Q: What does r²SCAN give for PtCo3Ge2Si2 (Pm) (at 12 GPa)?
A: The cell volume per atom is 12 A^3/atom.

Q: What does GGA-PBEsol give for GeSi₅ (P3m1)?
A: The cell volume per atom is 20 A^3/atom.

Task: estimate the GGA-PBEsol result for gallium arsenide (GaAs).
Answer: cell volume per atom 23 A^3/atom
In the lab, it shows a volume of 22.59 Å³/atom (diffraction).

Q: What does GGA-PBEsol give for CSiO₄ (Cmmm)?
A: The cell volume per atom is 8 A^3/atom.

Q: What does SevenNet-l3i5 (machine-learned potential) give for GeHf₂N₄ (P2₁/m)?
A: The cell volume per atom is 15 A^3/atom.

Q: What does Vashishta (force field) give for silica (SiO₂) (P1) (ε_biax = +0.5% in the (001) plane)?
A: The cell volume per atom is 17 A^3/atom.
In experiments on unstrained SiO2 (P1), the volume is 14.74 Å³/atom (diffraction).

Task: estimate the GGA-PBEsol result for ordered W₀.₇₅Mo₀.₂₅O₃ (P4/mmm) (-2% uniaxial deformation along [100]).
Answer: cell volume per atom 14 A^3/atom

Task: estimate the EAM (force field) result for NiPtCo₆ (P-6m2) (-1% uniaxial deformation along [11-20]).
Answer: cell volume per atom 11 A^3/atom

Q: What does GFN1-xTB (tight binding) give for Si3CGe2 (P3m1) (+1.5% biaxial strain in the (0001) plane)?
A: The cell volume per atom is 19 A^3/atom.

Task: estimate the Tersoff (force field) result for Ge4Si (Imma) (-2% biaxial strain in the (010) plane).
Answer: cell volume per atom 21 A^3/atom

Task: estimate the optB86b-vdW result for WGa₃In₃O₁₂ (R3).
Answer: cell volume per atom 12 A^3/atom

Q: What does GGA-PBEsol give for Al₆V₃Hf₃C₁₀ (P-3m1) (ε_biax = -1.5% in the (0001) plane)?
A: The cell volume per atom is 11 A^3/atom.

Task: estimate the GGA-PBEsol result for ordered Cd₀.₅Zn₀.₅S (P3m1) (ε_biax = -1% in the (0001) plane).
Answer: cell volume per atom 22 A^3/atom

Task: estimate the GGA-PBEsol result for GaIn₂P₃ (P3m1).
Answer: cell volume per atom 24 A^3/atom

Q: What does revPBE give for ordered W₀.₅Mo₀.₅N (P3m1) (P = 2 GPa)?
A: The cell volume per atom is 10 A^3/atom.

Task: estimate the rVV10 result for Pt2Si3C3Sn2 (P3m1) (-1.2% biaxial strain in the (11-20) plane).
Answer: cell volume per atom 15 A^3/atom

Q: What does GGA-PBE give for ReWO₆ (P4/mmm) (ε_biax = -1.2% in the (001) plane)?
A: The cell volume per atom is 13 A^3/atom.

Task: estimate the rSCAN result for rubidium chloride (RbCl) (Pm-3m).
Answer: cell volume per atom 30 A^3/atom
In experiments on RbCl (Fm-3m), the volume is 35.63 Å³/atom (diffraction).

Q: What does bond-order (force field) give for ordered CdSe₀.₅Te₀.₅ (P3m1) (ε_biax = +1.6% in the (0001) plane)?
A: The cell volume per atom is 31 A^3/atom.

Task: estimate the MACE-MPA-0 (machine-learned potential) result for NiCo₄Fe₅ (R-3m) (ε_biax = +2.25% in the (0001) plane).
Answer: cell volume per atom 12 A^3/atom

Q: What does PET-OMAD-S+D3(BJ) (machine-learned potential) give for HfSnC2 (Cm)?
A: The cell volume per atom is 15 A^3/atom.

Q: What does GGA-PBEsol give for Au₄Pt (Im-3m)?
A: The cell volume per atom is 21 A^3/atom.

Task: estimate the GGA-PBE result for NaBiH6 (R-3) (+1.5% biaxial strain in the (0001) plane) (remark: doubtful).
Answer: cell volume per atom 14 A^3/atom

Q: What does PET-OMat-S (machine-learned potential) give for GaAlAsSb (R3m) (+1% uniaxial strain along [0001])?
A: The cell volume per atom is 27 A^3/atom.